Relaxed structures from a DFT study of interstitial Fe in Pb2ZrTiO6 (R3m)

They can include metastable forms and reference structures, such as a clean host or a free molecule. Learned potentials proposed many of the starting structures, and made any amorphous part.

A periodic cell (1 Fe, 36 O, 12 Pb, 6 Ti and 6 Zr atoms, charge +6, net moment 2 μB), relaxed in DD-RSH-CAM with forces of up to 0.13 eV/Å left:
61
Lattice="5.7339 -6.621 -4.7477 -2.867 8.2762 -4.7477 5.7339 6.621 4.7477" pbc="T T T"
O 2.913 0.27 -7.599
O 4.113 2.802 -7.611
Fe 1.319 4.098 -6.397
Ti 2.843 1.506 -6.173
O 1.413 5.62 -5.427
O 4.356 5.653 -5.357
O 5.55 -1.658 -5.28
O 2.546 3.309 -5.313
O 7.234 5.802 -5.348
O 4.265 0.922 -5.23
Pb 3.044 -1.649 -4.828
Pb 5.798 3.345 -4.761
Zr 2.842 4.931 -3.86
Zr 5.709 0.022 -3.839
Zr 8.52 5.173 -3.828
O 4.172 9.018 -2.962
O 7.114 -1.114 -2.874
O 4.27 3.928 -2.907
O 7.019 4.161 -2.875
O 2.871 6.674 -2.876
O 4.091 -0.805 -2.829
O 5.787 1.733 -2.836
O 1.213 4.214 -2.827
O 1.52 9.022 -2.759
Pb 6.538 -3.217 -2.623
O 7.065 9.215 -2.644
Pb 3.02 1.817 -2.524
Pb 8.572 1.832 -2.54
Pb 0.143 6.513 -2.437
Pb 5.628 6.7 -2.406
Pb 3.009 11.533 -2.386
Ti 8.804 -1.599 -1.525
Ti 2.793 -1.517 -1.534
Ti 5.764 3.35 -1.522
Ti 2.815 8.231 -1.529
Ti 0.02 3.356 -1.445
O 8.507 -0.061 -0.558
O 4.322 2.437 -0.6
O 10.065 2.399 -0.574
O 7.173 2.571 -0.571
O 5.57 4.97 -0.58
O 4.378 7.525 -0.591
O 1.382 2.509 -0.549
O 7.254 7.275 -0.517
O 1.495 7.356 -0.536
O 2.995 9.85 -0.488
O 4.388 12.22 -0.499
O 2.754 -0.087 -0.421
Pb 5.882 -0.138 -0.099
Pb 0.161 0.346 -0.113
Pb 3.01 5.026 -0.129
Pb 5.162 9.848 0.2
Zr 8.494 1.591 0.682
Zr 3.1 1.621 0.81
Zr 5.779 6.557 0.859
O 2.948 3.41 1.832
O 5.663 8.421 1.771
O 4.154 5.808 1.874
O 4.192 10.673 1.947
O 8.724 3.236 2.006
O 7.142 5.583 2.015

A periodic cell (1 Fe, 36 O, 12 Pb, 6 Ti and 6 Zr atoms, charge +5, net moment 3 μB), relaxed in DD-RSH-CAM with forces of up to 0.11 eV/Å left:
61
Lattice="5.7339 -6.621 -4.7477 -2.867 8.2762 -4.7477 5.7339 6.621 4.7477" pbc="T T T"
O 4.277 2.393 -7.575
Ti 2.756 1.655 -6.21
O 5.958 -1.67 -5.359
O 4.246 0.782 -5.297
O 1.429 5.671 -5.342
O 4.392 5.769 -5.264
O 7.175 5.758 -5.273
O 2.826 3.2 -5.237
Pb 5.661 3.244 -4.762
Zr 2.956 4.925 -4.116
Zr 5.671 -0.018 -3.919
Zr 8.492 4.896 -3.806
O 4.322 -1.033 -2.866
O 7.446 -0.762 -2.909
O 5.868 1.675 -2.91
O 4.34 3.922 -2.89
O 8.661 6.701 -2.889
Pb -0.58 6.974 -2.869
O 1.561 9.07 -2.852
O 0.102 1.818 -2.794
O 7.236 9.022 -2.836
O 7.042 4.071 -2.736
O 1.457 4.234 -2.726
O 2.745 6.48 -2.707
O 4.279 8.844 -2.68
Pb 5.38 -3.32 -2.65
Pb 8.352 1.619 -2.453
Pb 2.868 1.889 -2.467
Pb 5.584 6.659 -2.35
Fe 1.493 5.689 -1.68
Ti 2.785 8.435 -1.604
Ti 2.833 -1.658 -1.473
Ti -0.135 3.192 -1.519
Ti 5.706 3.311 -1.478
Ti 8.601 -1.641 -1.383
O 1.442 7.22 -0.685
O 4.324 2.261 -0.623
O 1.439 2.438 -0.57
O 7.138 7.325 -0.585
O 8.696 -0.039 -0.491
O 7.098 2.382 -0.507
O 4.384 12.324 -0.482
O 2.968 -0.148 -0.423
O 10.094 2.504 -0.422
O 5.524 4.796 -0.412
O 4.202 7.191 -0.405
O 2.834 9.809 -0.442
Pb 5.433 0.147 -0.197
Pb 11.215 0.055 -0.077
Pb 5.555 10.196 -0.117
Pb 8.544 4.961 -0.002
Pb 3.27 5.223 0.326
Zr 2.764 1.778 0.811
Zr 8.468 1.589 0.914
Zr 5.875 6.763 0.97
O 3.065 3.528 1.764
O 8.664 3.306 1.919
O 7.317 5.675 1.913
O 4.376 10.698 1.93
O 4.443 5.733 2.045
Pb 5.648 3.52 2.31

A periodic cell (1 Fe, 36 O, 12 Pb, 6 Ti and 6 Zr atoms, charge +4, net moment 4 μB), relaxed in DD-RSH-CAM:
61
Lattice="5.7339 -6.621 -4.7477 -2.867 8.2762 -4.7477 5.7339 6.621 4.7477" pbc="T T T"
O 4.184 2.387 -7.597
Fe 1.343 4.078 -6.409
Ti 2.934 1.522 -6.276
O 2.637 3.32 -5.372
O 1.337 5.58 -5.376
O 7.11 5.678 -5.324
O 4.31 5.774 -5.315
O 5.638 -1.709 -5.233
O 4.205 0.785 -5.245
Pb 3.122 -1.588 -4.84
Pb 5.791 3.467 -4.804
Pb 2.879 8.236 -4.762
Zr 2.859 4.953 -3.872
Zr 8.562 5.05 -3.864
Zr 5.763 0.098 -3.847
O 4.193 -0.893 -2.861
O 4.275 3.999 -2.895
O 7.008 4.111 -2.868
O 2.709 6.672 -2.875
O 4.176 8.965 -2.919
Pb 6.301 -2.945 -2.797
O 7.2 -0.922 -2.834
O 5.631 1.754 -2.799
O 1.292 4.079 -2.779
O 8.442 6.775 -2.843
O 1.512 9.06 -2.822
O 7.118 9.237 -2.713
Pb 8.752 1.73 -2.503
Pb 3.06 1.807 -2.476
Pb 0.208 6.546 -2.431
Pb 5.755 6.679 -2.384
Ti 8.684 -1.627 -1.477
Ti 2.773 -1.549 -1.532
Ti 5.752 3.319 -1.521
Ti 2.846 8.286 -1.496
Ti 0.049 3.311 -1.446
O 4.221 2.517 -0.566
O 9.957 2.477 -0.581
O 5.578 4.961 -0.582
O 1.401 7.449 -0.561
O 7.155 7.373 -0.556
O 2.837 -0.059 -0.511
O 8.627 -0.048 -0.539
O 1.3 2.424 -0.458
O 7.071 2.495 -0.522
O 4.26 7.466 -0.534
O 2.914 9.896 -0.523
O 4.226 12.48 -0.544
Pb 0.152 0.123 -0.073
Pb 3.111 4.979 -0.127
Pb 5.366 9.722 0.183
Zr 8.469 1.603 0.686
Zr 2.918 1.596 0.892
Zr 5.814 6.541 0.867
O 2.775 3.381 1.868
O 7.239 5.599 1.908
O 4.235 5.664 1.893
O 5.579 8.31 1.892
O 4.263 10.658 1.894
O 8.679 3.206 2.051
Pb 5.764 3.323 2.354

A periodic cell (1 Fe, 36 O, 12 Pb, 6 Ti and 6 Zr atoms, charge +2, net moment 2 μB), relaxed in DD-RSH-CAM with forces of up to 0.18 eV/Å left:
61
Lattice="5.7339 -6.621 -4.7477 -2.867 8.2762 -4.7477 5.7339 6.621 4.7477" pbc="T T T"
O 4.229 2.399 -7.617
Fe 1.37 4.097 -6.432
Ti 2.947 1.609 -6.269
O 4.237 0.8 -5.272
O 2.76 3.262 -5.326
O 1.343 5.711 -5.341
O 7.131 5.726 -5.33
O 4.339 5.788 -5.32
O 5.64 -1.714 -5.23
Pb 3.1 -1.577 -4.819
Pb 5.756 3.506 -4.817
Pb 2.982 8.199 -4.8
Zr 5.786 0.1 -3.892
Zr 2.837 4.94 -3.946
Zr 8.576 5.056 -3.864
Pb 6.303 -2.987 -2.91
O 7.211 -0.911 -2.859
O 4.187 -0.83 -2.877
O 4.279 4.014 -2.914
O 7.005 4.132 -2.88
O 2.752 6.673 -2.905
O 8.508 6.758 -2.852
O 4.198 8.976 -2.92
O 5.653 1.768 -2.84
O 1.293 4.106 -2.784
O 1.52 9.027 -2.837
O 7.162 9.124 -2.792
Pb 3.114 1.809 -2.528
Pb 0.239 6.597 -2.482
Pb 8.756 1.708 -2.446
Pb 5.827 6.742 -2.408
Ti 2.856 -1.579 -1.525
Ti 8.682 -1.619 -1.491
Ti 0.07 3.327 -1.487
Ti 5.793 3.328 -1.525
Ti 2.866 8.299 -1.527
O 8.581 -0.022 -0.579
O 4.257 2.506 -0.59
O 7.107 2.495 -0.565
O 9.979 2.461 -0.584
O 5.601 4.955 -0.571
O 1.433 7.425 -0.588
O 7.175 7.368 -0.561
O 4.277 7.457 -0.562
O 2.831 -0.043 -0.527
O 1.318 2.466 -0.461
O 2.922 9.889 -0.548
O 4.243 12.458 -0.548
Pb 3.161 5.034 -0.169
Pb 0.16 0.127 -0.04
Pb 5.374 9.75 0.135
Zr 8.559 1.65 0.766
Zr 2.972 1.609 0.852
Zr 5.838 6.579 0.878
O 2.814 3.392 1.847
O 7.225 5.637 1.915
O 4.228 5.706 1.865
O 5.617 8.333 1.901
O 4.272 10.669 1.9
O 8.603 3.309 1.959
Pb 5.87 3.389 2.342

A periodic cell (1 Fe, 36 O, 12 Pb, 6 Ti and 6 Zr atoms, charge +2, net moment 4 μB), relaxed in DD-RSH-CAM with forces of up to 0.16 eV/Å left:
61
Lattice="5.7339 -6.621 -4.7477 -2.867 8.2762 -4.7477 5.7339 6.621 4.7477" pbc="T T T"
O 4.236 2.397 -7.611
Fe 1.37 4.093 -6.43
Ti 2.982 1.583 -6.241
O 4.275 0.791 -5.273
O 2.825 3.219 -5.281
O 7.134 5.74 -5.324
O 1.342 5.77 -5.312
O 4.34 5.786 -5.313
O 5.633 -1.725 -5.22
Pb 3.087 -1.654 -4.782
Pb 5.749 3.496 -4.813
Pb 2.941 8.166 -4.803
Zr 5.782 0.09 -3.893
Zr 2.856 4.938 -3.921
Zr 8.574 5.063 -3.87
Pb 6.312 -2.979 -2.858
O 7.194 -0.927 -2.859
O 4.184 -0.826 -2.874
O 4.293 4.023 -2.894
O 7.016 4.125 -2.884
O 2.758 6.67 -2.899
O 4.193 8.974 -2.927
O 7.157 9.08 -2.858
O 5.634 1.764 -2.847
O 1.304 4.106 -2.78
O 8.524 6.747 -2.843
O 1.509 9.013 -2.837
Pb 8.752 1.71 -2.486
Pb 3.114 1.793 -2.524
Pb 0.232 6.612 -2.485
Pb 5.841 6.773 -2.42
Ti 8.699 -1.624 -1.503
Ti 2.847 -1.543 -1.501
Ti 0.07 3.331 -1.475
Ti 5.784 3.338 -1.535
Ti 2.872 8.304 -1.523
O 8.576 -0.021 -0.604
O 4.249 2.517 -0.589
O 7.102 2.487 -0.59
O 9.971 2.461 -0.61
O 5.607 4.951 -0.562
O 1.442 7.421 -0.585
O 7.178 7.38 -0.563
O 4.286 7.461 -0.567
O 2.937 9.892 -0.553
O 4.258 12.448 -0.558
O 2.85 -0.016 -0.523
O 1.303 2.464 -0.443
Pb 3.156 5.035 -0.17
Pb 0.091 0.165 0.003
Pb 5.389 9.768 0.153
Zr 8.514 1.631 0.729
Zr 2.968 1.619 0.855
Zr 5.839 6.58 0.867
O 8.546 3.333 1.882
O 2.798 3.392 1.86
O 4.22 5.714 1.859
O 7.217 5.66 1.928
O 5.612 8.342 1.881
O 4.279 10.663 1.88
Pb 5.919 3.394 2.325

A periodic cell (1 Fe, 36 O, 12 Pb, 6 Ti and 6 Zr atoms, net moment 2 μB), relaxed in DD-RSH-CAM with forces of up to 0.12 eV/Å left:
61
Lattice="5.7339 -6.621 -4.7477 -2.867 8.2762 -4.7477 5.7339 6.621 4.7477" pbc="T T T"
O 4.341 2.283 -7.583
Fe 1.495 4.104 -6.378
Ti 2.817 1.599 -6.29
O 7.18 5.742 -5.369
O 4.349 0.705 -5.25
O 2.867 3.368 -5.207
O 4.439 5.832 -5.172
O 1.384 5.873 -5.217
O 5.644 -1.747 -4.988
Pb 3.144 -1.519 -4.791
Pb 5.499 3.541 -4.82
Pb 2.955 8.126 -4.79
Zr 5.805 0.105 -3.891
Zr 8.501 4.995 -3.88
Zr 2.739 4.951 -3.806
Pb 6.212 -2.985 -3.163
O 4.303 4.073 -2.867
O 6.987 4.113 -2.871
O 8.676 6.64 -2.858
O 4.239 8.987 -2.922
O 7.205 9.071 -2.918
O 7.198 -0.936 -2.79
O 4.154 -0.753 -2.823
O 5.582 1.773 -2.791
O 2.929 6.717 -2.827
O 1.523 8.985 -2.836
O 1.363 4.078 -2.71
Pb 8.786 1.604 -2.463
Pb 3.128 1.697 -2.484
Pb -0.225 6.809 -2.489
Pb 5.628 6.713 -2.432
Ti -0.008 3.301 -1.587
Ti 8.608 -1.661 -1.474
Ti 2.865 -1.575 -1.46
Ti 5.791 3.322 -1.537
Ti 2.782 8.262 -1.549
O 8.584 -0.006 -0.607
O 9.942 2.406 -0.614
O 4.238 2.53 -0.566
O 5.559 4.956 -0.58
O 4.3 7.47 -0.576
O 2.985 9.899 -0.595
O 4.3 12.427 -0.57
O 2.843 0.004 -0.534
O 7.088 2.51 -0.547
O 7.152 7.338 -0.542
O 1.478 7.449 -0.518
O 1.306 2.404 -0.256
Pb 3.143 5.035 -0.148
Pb 0.09 0.203 -0.022
Pb 5.284 9.707 0.033
Zr 2.958 1.662 0.849
Zr 8.53 1.658 0.754
Zr 5.839 6.546 0.864
O 4.209 5.715 1.828
O 5.576 8.293 1.834
O 4.266 10.628 1.817
O 2.792 3.386 1.913
O 7.221 5.625 1.927
O 8.697 3.307 1.982
Pb 5.859 3.414 2.367

A periodic cell (1 Fe, 36 O, 12 Pb, 6 Ti and 6 Zr atoms, charge +2, net moment 4 μB), relaxed in DD-RSH-CAM with forces of up to 0.14 eV/Å left:
61
Lattice="5.7339 -6.621 -4.7477 -2.867 8.2762 -4.7477 5.7339 6.621 4.7477" pbc="T T T"
O 4.209 2.415 -7.597
Fe 1.388 4.103 -6.418
Ti 2.961 1.58 -6.238
O 4.252 0.799 -5.264
O 2.773 3.249 -5.281
O 1.345 5.746 -5.296
O 7.142 5.743 -5.316
O 4.352 5.798 -5.279
O 5.63 -1.724 -5.216
Pb 3.1 -1.656 -4.78
Pb 5.762 3.477 -4.793
Pb 2.904 8.168 -4.783
Zr 5.769 0.095 -3.871
Zr 2.855 4.939 -3.9
Zr 8.569 5.054 -3.837
Pb 6.301 -2.981 -3.004
O 4.191 -0.833 -2.86
O 4.28 4.021 -2.867
O 6.996 4.148 -2.868
O 2.742 6.672 -2.879
O 4.177 8.974 -2.903
O 7.217 -0.886 -2.844
O 5.644 1.777 -2.847
O 1.299 4.115 -2.758
O 8.503 6.755 -2.826
O 1.501 9.015 -2.83
O 7.141 9.107 -2.83
Pb 8.743 1.66 -2.455
Pb 3.102 1.781 -2.499
Pb 0.204 6.555 -2.475
Pb 5.829 6.742 -2.4
Ti 2.828 -1.564 -1.48
Ti 8.652 -1.647 -1.473
Ti 0.056 3.313 -1.51
Ti 5.767 3.337 -1.515
Ti 2.835 8.288 -1.518
O 8.589 -0.017 -0.588
O 4.257 2.492 -0.576
O 7.103 2.486 -0.58
O 9.971 2.453 -0.584
O 1.416 7.414 -0.582
O 7.164 7.384 -0.55
O 2.848 -0.029 -0.512
O 5.61 4.95 -0.547
O 4.255 7.45 -0.546
O 2.883 9.887 -0.534
O 4.254 12.433 -0.543
O 1.307 2.463 -0.448
Pb 3.163 5.065 -0.137
Pb 0.063 0.172 0.007
Pb 5.305 9.722 0.104
Zr 8.492 1.627 0.748
Zr 2.949 1.612 0.875
Zr 5.844 6.577 0.898
O 8.606 3.309 1.925
O 2.83 3.389 1.878
O 7.224 5.641 1.945
O 4.237 5.714 1.877
O 5.634 8.329 1.923
O 4.277 10.688 1.921
Pb 5.825 3.413 2.349

A periodic cell (1 Fe, 36 O, 12 Pb, 6 Ti and 6 Zr atoms), relaxed in DD-RSH-CAM with forces of up to 0.12 eV/Å left:
61
Lattice="5.7339 -6.621 -4.7477 -2.867 8.2762 -4.7477 5.7339 6.621 4.7477" pbc="T T T"
O 4.252 2.462 -7.647
Fe 1.419 4.112 -6.379
Ti 2.808 1.603 -6.203
O 5.61 -1.646 -5.367
O 4.269 0.807 -5.31
O 1.342 5.791 -5.26
O 7.163 5.771 -5.281
O 4.35 5.871 -5.343
O 2.84 3.245 -5.245
Pb 3.047 -1.648 -4.762
Pb 5.611 3.415 -4.752
Pb 2.954 8.203 -4.764
Zr 5.772 0.069 -3.863
Zr 2.735 4.913 -3.931
Zr 8.533 5.003 -3.833
Pb 6.092 -3.011 -2.97
O 4.274 -0.905 -2.894
O 5.617 1.792 -2.882
O 7.047 4.08 -2.856
O 4.351 4.162 -2.936
O 2.912 6.7 -2.909
O 1.567 9.036 -2.88
O 4.249 9.001 -2.905
O 7.368 -0.586 -2.787
O 1.361 4.073 -2.764
O 8.651 6.718 -2.835
O 7.237 9.073 -2.765
Pb 8.671 1.548 -2.417
Pb 2.966 1.72 -2.411
Pb -0.139 6.522 -2.424
Pb 5.47 6.552 -2.44
Ti 0.025 3.287 -1.567
Ti 2.823 -1.651 -1.471
Ti 5.789 3.305 -1.482
Ti 2.763 8.253 -1.543
Ti 8.656 -1.631 -1.444
O 2.85 0.007 -0.588
O 4.254 2.518 -0.606
O 7.112 2.458 -0.551
O 5.669 4.939 -0.561
O 1.421 7.442 -0.592
O 4.265 7.434 -0.567
O 2.908 9.908 -0.607
O 4.256 12.469 -0.557
O 8.701 0.005 -0.52
O 1.35 2.472 -0.504
O 10.019 2.525 -0.525
O 7.185 7.414 -0.526
Pb 0.13 0.098 0.007
Pb 2.932 4.988 0.008
Pb 5.322 9.681 -0.047
Zr 2.938 1.639 0.89
Zr 8.627 1.639 0.871
Zr 5.812 6.562 0.887
O 2.98 3.389 1.914
O 4.27 5.727 1.891
O 7.277 5.689 1.878
O 5.681 8.326 1.932
O 4.364 10.736 1.852
O 8.607 3.355 1.988
Pb 5.739 3.329 2.365

A periodic cell (1 Fe, 36 O, 12 Pb, 6 Ti and 6 Zr atoms, net moment 2 μB), relaxed in DD-RSH-CAM:
61
Lattice="5.7339 -6.621 -4.7477 -2.867 8.2762 -4.7477 5.7339 6.621 4.7477" pbc="T T T"
O 4.331 2.285 -7.575
Fe 1.492 4.088 -6.39
Ti 2.836 1.603 -6.301
O 7.175 5.731 -5.369
O 4.342 0.689 -5.243
O 2.863 3.361 -5.212
O 1.377 5.847 -5.217
O 4.444 5.801 -5.157
O 5.65 -1.744 -5.002
Pb 3.149 -1.514 -4.79
Pb 5.501 3.554 -4.833
Pb 2.927 8.217 -4.77
Zr 5.78 0.118 -3.862
Zr 8.502 4.99 -3.881
Zr 2.741 4.99 -3.842
Pb 6.198 -2.98 -3.167
O 4.269 4.027 -2.867
O 6.976 4.124 -2.861
O 8.699 6.634 -2.854
O 4.259 8.961 -2.931
O 7.191 9.036 -2.918
O 7.183 -0.94 -2.775
O 4.17 -0.814 -2.817
O 5.594 1.77 -2.771
O 2.897 6.715 -2.81
O 1.546 9.016 -2.83
O 1.409 4.036 -2.714
Pb 8.836 1.481 -2.503
Pb 3.084 1.886 -2.512
Pb -0.253 6.765 -2.501
Pb 5.638 6.822 -2.463
Ti -0.003 3.304 -1.585
Ti 8.599 -1.678 -1.47
Ti 2.881 -1.555 -1.464
Ti 5.807 3.334 -1.539
Ti 2.766 8.254 -1.529
O 8.577 -0.019 -0.609
O 9.954 2.387 -0.624
O 4.218 2.525 -0.563
O 5.547 4.94 -0.551
O 7.159 7.337 -0.554
O 4.296 7.457 -0.579
O 2.992 9.893 -0.574
O 4.291 12.409 -0.578
O 2.843 -0.035 -0.48
O 7.056 2.502 -0.51
O 1.483 7.453 -0.489
O 1.314 2.385 -0.269
Pb 3.153 5.057 -0.173
Pb 0.112 0.197 -0.037
Pb 5.288 9.738 0.033
Zr 8.543 1.672 0.73
Zr 5.86 6.539 0.838
Zr 2.955 1.666 0.855
O 4.185 5.771 1.833
O 5.563 8.293 1.814
O 4.303 10.679 1.819
O 2.782 3.388 1.923
O 7.22 5.62 1.932
O 8.688 3.284 1.976
Pb 5.89 3.408 2.366

A periodic cell (1 Fe, 36 O, 12 Pb, 6 Ti and 6 Zr atoms, charge +1, net moment 1 μB), relaxed in DD-RSH-CAM with forces of up to 0.12 eV/Å left:
61
Lattice="5.7339 -6.621 -4.7477 -2.867 8.2762 -4.7477 5.7339 6.621 4.7477" pbc="T T T"
O 4.26 2.408 -7.625
Fe 1.407 4.123 -6.389
Ti 2.858 1.597 -6.238
O 4.261 0.79 -5.312
O 2.81 3.253 -5.279
O 1.365 5.77 -5.297
O 4.378 5.813 -5.284
O 7.165 5.756 -5.311
O 5.621 -1.703 -5.24
Pb 3.074 -1.629 -4.784
Pb 5.65 3.482 -4.774
Pb 2.974 8.178 -4.783
Zr 2.769 4.937 -3.902
Zr 5.767 0.088 -3.848
Zr 8.54 5.027 -3.832
Pb 6.254 -3.019 -3.015
O 4.195 -0.839 -2.881
O 5.626 1.79 -2.851
O 4.297 4.068 -2.902
O 7.012 4.117 -2.856
O 2.866 6.688 -2.895
O 1.54 9.005 -2.861
O 4.232 8.988 -2.902
O 7.235 -0.826 -2.813
O 8.589 6.743 -2.849
O 7.224 9.123 -2.783
O 1.342 4.084 -2.745
Pb 3.048 1.79 -2.472
Pb 8.76 1.605 -2.44
Pb -0.046 6.598 -2.422
Pb 5.607 6.665 -2.412
Ti 8.655 -1.65 -1.452
Ti 2.837 -1.605 -1.489
Ti 0.042 3.312 -1.534
Ti 5.79 3.317 -1.494
Ti 2.777 8.264 -1.537
O 2.826 -0.023 -0.551
O 8.624 -0.014 -0.551
O 4.247 2.51 -0.591
O 9.981 2.472 -0.576
O 5.611 4.95 -0.558
O 1.411 7.422 -0.585
O 4.261 7.436 -0.567
O 7.177 7.393 -0.556
O 2.893 9.896 -0.585
O 4.264 12.438 -0.553
O 7.104 2.487 -0.539
O 1.318 2.481 -0.437
Pb 3.09 5.041 -0.101
Pb 0.138 0.117 -0.016
Pb 5.281 9.703 0.02
Zr 8.577 1.637 0.805
Zr 2.961 1.618 0.871
Zr 5.828 6.581 0.898
O 2.872 3.383 1.898
O 7.226 5.64 1.915
O 4.223 5.749 1.869
O 4.321 10.736 1.917
O 8.618 3.326 1.964
O 5.666 8.316 1.958
Pb 5.831 3.36 2.361

A periodic cell (1 Fe, 36 O, 12 Pb, 6 Ti and 6 Zr atoms, charge +1, net moment 3 μB), relaxed in DD-RSH-CAM with forces of up to 0.14 eV/Å left:
61
Lattice="5.7339 -6.621 -4.7477 -2.867 8.2762 -4.7477 5.7339 6.621 4.7477" pbc="T T T"
O 4.263 2.395 -7.622
Fe 1.425 4.13 -6.372
Ti 2.878 1.576 -6.229
O 4.278 0.762 -5.317
O 2.861 3.212 -5.261
O 1.36 5.843 -5.269
O 4.373 5.815 -5.275
O 7.162 5.759 -5.311
O 5.626 -1.72 -5.211
Pb 3.072 -1.669 -4.768
Pb 5.638 3.478 -4.784
Pb 2.946 8.167 -4.792
Zr 5.756 0.089 -3.86
Zr 2.783 4.948 -3.881
Zr 8.543 5.019 -3.842
Pb 6.269 -2.995 -3.031
O 4.192 -0.827 -2.873
O 5.614 1.791 -2.854
O 4.302 4.075 -2.895
O 7.015 4.115 -2.858
O 2.86 6.687 -2.885
O 1.535 9.01 -2.862
O 4.228 8.982 -2.907
O 7.218 -0.85 -2.821
O 8.611 6.719 -2.838
O 7.216 9.066 -2.819
O 1.351 4.088 -2.737
Pb 3.047 1.798 -2.478
Pb 8.751 1.602 -2.449
Pb -0.038 6.582 -2.423
Pb 5.653 6.688 -2.407
Ti 8.649 -1.658 -1.459
Ti 2.833 -1.573 -1.477
Ti 0.035 3.307 -1.538
Ti 5.788 3.321 -1.497
Ti 2.781 8.265 -1.541
O 2.815 0.013 -0.555
O 8.614 -0.013 -0.568
O 4.242 2.525 -0.591
O 9.965 2.471 -0.586
O 5.611 4.955 -0.558
O 1.419 7.42 -0.584
O 4.268 7.443 -0.567
O 7.181 7.388 -0.552
O 2.911 9.893 -0.579
O 4.267 12.44 -0.553
O 7.095 2.48 -0.545
O 1.299 2.496 -0.407
Pb 3.102 5.04 -0.116
Pb 0.107 0.124 0.009
Pb 5.286 9.695 0.03
Zr 8.557 1.624 0.789
Zr 2.95 1.623 0.871
Zr 5.832 6.576 0.897
O 8.597 3.346 1.925
O 2.847 3.392 1.898
O 4.219 5.749 1.862
O 7.223 5.663 1.929
O 5.659 8.331 1.939
O 4.333 10.72 1.902
Pb 5.849 3.366 2.36

A periodic cell (1 Fe, 36 O, 12 Pb, 6 Ti and 6 Zr atoms, charge +6, net moment 4 μB), relaxed in DD-RSH-CAM with forces of up to 0.10 eV/Å left:
61
Lattice="5.7339 -6.621 -4.7477 -2.867 8.2762 -4.7477 5.7339 6.621 4.7477" pbc="T T T"
O 2.916 0.282 -7.614
O 4.133 2.837 -7.564
Fe 1.256 4.13 -6.396
Ti 2.849 1.537 -6.201
O 4.325 5.605 -5.475
O 1.377 5.656 -5.451
O 5.436 -1.579 -5.367
O 2.551 3.367 -5.38
O 7.219 5.866 -5.3
O 4.247 0.998 -5.219
Pb 3.04 8.078 -4.855
Pb 2.956 -1.626 -4.85
Pb 5.864 3.306 -4.803
Zr 5.702 -0.012 -3.894
Zr 8.58 5.146 -3.868
Zr 2.845 4.885 -3.849
O 7.051 -1.273 -2.996
O 4.066 -0.721 -2.872
O 5.764 1.718 -2.872
O 4.327 3.961 -2.941
O 7.064 4.159 -2.874
O 2.934 6.645 -2.919
O 4.161 9.042 -2.946
O 1.263 4.194 -2.753
O 1.528 8.947 -2.831
Pb 6.712 -3.337 -2.711
O 7.103 9.295 -2.711
Pb 3.168 1.663 -2.626
Pb 8.622 1.858 -2.554
Pb 0.21 6.552 -2.463
Pb 5.662 6.651 -2.406
Pb 2.992 11.508 -2.425
Ti 5.782 3.361 -1.555
Ti 8.833 -1.611 -1.536
Ti 2.713 -1.525 -1.534
Ti 2.872 8.292 -1.517
Ti -0.029 3.395 -1.404
O 8.447 -0.071 -0.571
O 4.32 2.447 -0.647
O 9.983 2.474 -0.593
O 7.151 2.584 -0.571
O 5.579 4.984 -0.612
O 1.495 7.338 -0.58
O 4.349 7.525 -0.558
O 2.67 0.016 -0.51
O 7.22 7.352 -0.529
O 2.899 9.895 -0.543
O 4.296 12.436 -0.539
O 1.251 2.768 -0.195
Pb 3.019 5.027 -0.215
Pb 0.171 0.243 -0.075
Pb 5.378 9.743 0.226
Zr 8.476 1.595 0.658
Zr 3.164 1.603 0.766
Zr 5.758 6.583 0.887
O 3.105 3.362 1.872
O 7.155 5.58 1.921
O 4.126 5.826 1.872
O 5.702 8.358 1.91
O 4.24 10.632 1.866
O 8.676 3.27 2.001

A periodic cell (36 O, 12 Pb, 6 Ti and 6 Zr atoms), relaxed in DD-RSH-CAM with forces of up to 0.11 eV/Å left:
60
Lattice="5.7339 -6.621 -4.7477 -2.867 8.2762 -4.7477 5.7339 6.621 4.7477" pbc="T T T"
O 4.287 2.391 -7.636
Ti 2.811 1.669 -6.222
O 5.669 -1.674 -5.31
O 4.284 0.834 -5.329
O 2.908 3.297 -5.325
O 1.455 5.806 -5.338
O 4.341 5.776 -5.318
O 7.185 5.8 -5.332
Pb 2.986 -1.663 -4.735
Pb 5.615 3.345 -4.743
Pb -2.804 8.306 -4.716
Pb 2.925 8.293 -4.724
Zr 5.796 0.011 -3.87
Zr 2.792 4.963 -3.859
Zr 8.539 4.973 -3.853
O 4.229 -0.865 -2.896
O 7.231 -0.922 -2.858
O 5.629 1.75 -2.87
O 1.304 4.062 -2.856
O 4.328 4.087 -2.906
O 7.04 4.08 -2.859
O 2.947 6.708 -2.884
O 8.666 6.71 -2.875
O 1.554 9.031 -2.883
O 4.269 9.034 -2.881
O 7.299 9.048 -2.874
Pb 5.795 -3.232 -2.405
Pb 3.071 1.668 -2.424
Pb 8.836 1.697 -2.436
Pb 5.533 6.63 -2.419
Pb -0.172 6.723 -2.418
Ti 2.88 -1.64 -1.489
Ti 8.625 -1.633 -1.479
Ti 0.069 3.333 -1.47
Ti 5.81 3.313 -1.477
Ti 2.83 8.292 -1.474
O 2.891 -0.018 -0.585
O 8.621 -0.024 -0.566
O 4.294 2.482 -0.59
O 10.031 2.481 -0.583
O 5.661 4.956 -0.572
O 1.439 7.462 -0.564
O 4.283 7.457 -0.578
O 2.901 9.924 -0.582
O 4.345 12.399 -0.574
O 1.399 2.489 -0.541
O 7.133 2.499 -0.535
O 7.183 7.467 -0.549
Pb 2.961 4.957 0.021
Pb 5.628 9.946 0.017
Zr 2.913 1.667 0.881
Zr 8.645 1.657 0.887
Zr 5.794 6.614 0.878
O 2.899 3.397 1.864
O 8.634 3.401 1.861
O 7.241 5.704 1.889
O 4.219 5.758 1.861
O 5.632 8.356 1.879
O 4.321 10.682 1.853
Pb 5.808 3.358 2.356
